Computed values

HSE06 predicts that orthorhombic cobalt metagermanate (CoGeO3) (space group Cmcm, orthorhombic) (remark: not the ground state) has a largest atomic spin magnetic moment of 2.722 μ_B. In experiments on CoGeO3 (C2/c), the ordered moment is 2.86 μB (single crystal, for Co, 3 K, single-crystal neutron diffraction).
r²SCAN+rVV10 predicts that monoclinic WNbSe5 (space group P21/m, monoclinic) (+2.4% biaxial strain in the (100) plane) has a unit cell dimension a of 9.319 Å, a length of lattice vector b of 3.529 Å, a lattice parameter c of 10.50 Å, a calculated density of 7.068 g/cm^3, a mean nearest-neighbour (NN) spacing of 2.515 Å and a minimum first-shell coordination distance d_min of W of 2.511 Å.
r²SCAN predicts that Y2C3 (space group I-43d) (+2.4% uniaxial strain along [001], other dimensions held) has a calculated E_g of 0.00 eV. Experimentally, unstrained Y2C3 (Pu2C3 type, I-43d) has a band gap of 0 eV (a metal, no gap).
HSE06 gives rhombohedral Al5In2As6Sb (space group R3m, rhombohedral) a calculated E_g (direct) of 0.359 eV.
r²SCAN gives tetragonal CuAg3S2 (space group I41/a, tetragonal) (-0.8% biaxial strain in the (001) plane) a unit cell dimension a of 9.129 Å, a lattice parameter c of 10.98 Å, a calculated density of 6.549 g/cm^3, a mean nearest-neighbour (NN) spacing of 2.335 Å, a minimum first-shell coordination distance d_min of Ag of 2.440 Å and a distance from Ag to its farthest first-shell neighbor of 2.826 Å. In the lab, unstrained CuAg3S2 (jalpaite, I41/amd) shows a density of 6.82 g/cm³.
r²SCAN gives tetragonal CrGd2O6 (space group I-42m, tetragonal) a largest atomic spin magnetic moment of 6.752 μ_B.
rVV10 gives orthorhombic C2Cl4N3P (space group Cmcm, orthorhombic) (remark: without LO-TO splitting) a highest-frequency Γ mode without LO–TO splitting of 1475 cm⁻¹.
GFN1-xTB (tight binding) gives rhombohedral Sn3Si4Ge7 (space group R3m, rhombohedral) (R3m order with 29% unlike pairs) a c44 of 25.14 GPa, a Poisson's ratio (Voigt–Reuss–Hill average) of 0.313, an empirically predicted hardness H_V of 4.290 GPa, a longitudinal acoustic velocity (polycrystalline average) of 4.755 km s⁻¹, a speed of sound (shear waves, polycrystal) of 2.481 km s⁻¹ and a θ_D from elastic constants of 282.2 K.
LDA predicts that orthorhombic Pt4ZrHfSc2La2 (space group C222, orthorhombic) has a calculated E_g of 0.00 eV.
rVV10 gives triclinic C4H12P10S8 (space group P-1, triclinic) a distance from P to its farthest first-shell neighbor of 2.228 Å.
r²SCAN+rVV10 gives rhombohedral SnGe3Se2Te2 (space group R3m, rhombohedral) (-0.75% uniaxial strain along [1-100]) a unit cell dimension a of 4.101 Å, a lattice parameter c of 42.83 Å, a calculated density of 5.958 g/cm^3, a mean nearest-neighbour (NN) spacing of 2.765 Å, a minimum first-shell coordination distance d_min of Ge of 2.670 Å and a distance from Ge to its farthest first-shell neighbor of 3.201 Å.
r²SCAN gives tetragonal Zn2AuLiGe (space group I4mm, tetragonal) a density of states within about 0.2 eV of the Fermi energy of 0.356 states/eV per atom, a c11 of 32.46 GPa, a c12 of 80.08 GPa, a c13 of 70.62 GPa, a c33 of 158.6 GPa and a c44 of 10.17 GPa.
HSE06 gives chalcopyrite AgAlSe2 (space group I-42d) a calculated E_g (direct) of 2.326 eV and an optical transition energy (median) of 6.600 eV. Experimentally, it has a band gap of 2.55 eV.
HSE06 predicts that CrMoFe2As4 (space group Pm) has a cell volume per atom of 15.8 Å³ per atom.
HSE06 predicts that orthorhombic Pd2Ru3Sc6 (space group Immm, orthorhombic) has a lowest Γ-point phonon frequency excluding acoustic modes (imaginary reported as negative) of 87.64 cm⁻¹.
LAK predicts that ScSbSe3 (space group P21/m) (+1.6% biaxial strain in the (001) plane, other dimensions held) has an electron effective mass of 0.75 m₀.